AgSc2CSn (space group P4/mmm) by DFT-PBEsol -> V/N 17.4 Å3/atom
MoNi5 (space group P-62m), under 10 GPa by DFT-r2SCAN -> lattice parameter along the a axis 4.312 angstrom, c-axis lattice parameter 4.018 angstrom, volumetric mass density 9.995 g/cm^3, mean nearest-neighbour (NN) spacing 2.458 angstrom, shortest Mo–neighbor distance in the first coordination shell 2.490 angstrom, maximum first-shell bond length around molybdenum 2.499 angstrom
cesium manganese bromide (space group P63/mmc), -2% (0001) biaxial strain by DFT-HSE06 (remark: not the ground state) -> largest local magnetic moment (spin contribution) 4.614 μ_B; vs experimental value: unstrained CsMnBr3 (P63/mmc): ordered moment 3.3 μB (for Mn, neutron diffraction)
C20H10N2 (space group P-1), under 4.5 GPa by DD-RSH-CAM -> calculated Eg^dir 1.569 eV
TiNb (space group Pmm2) by DFT-HSE06 (remark: doubtful: it relaxed to a cell whose proportions differ from the given one's by over 8%) -> density of states within about 0.2 eV of the Fermi energy 0.998 states/eV per atom
Ga3AlPBi3 (space group Pmm2) by MACE-MPA-0 (machine-learned potential) -> formation energy per atom -0.04 eV/atom
tungsten diselenide (space group P-6m2), under 1 GPa by r2SCAN+rVV10 -> lattice parameter along the a axis 3.293 angstrom, c-axis lattice parameter 20.01 angstrom, volumetric mass density 9.060 g/cm^3, mean nearest-neighbour (NN) spacing 2.530 angstrom, shortest W–neighbor distance in the first coordination shell 2.530 angstrom, maximum first-shell bond length around tungsten 2.531 angstrom; vs experimental value: WSe2 (hexagonal, P63/mmc) at ambient pressure: density 9 g/cm³
SnTeS4 (space group P-1), (100) plane strained biaxially by +1%, remaining dimensions unchanged by rev-vdW-DF2 -> electron effective mass m* 0.57 m0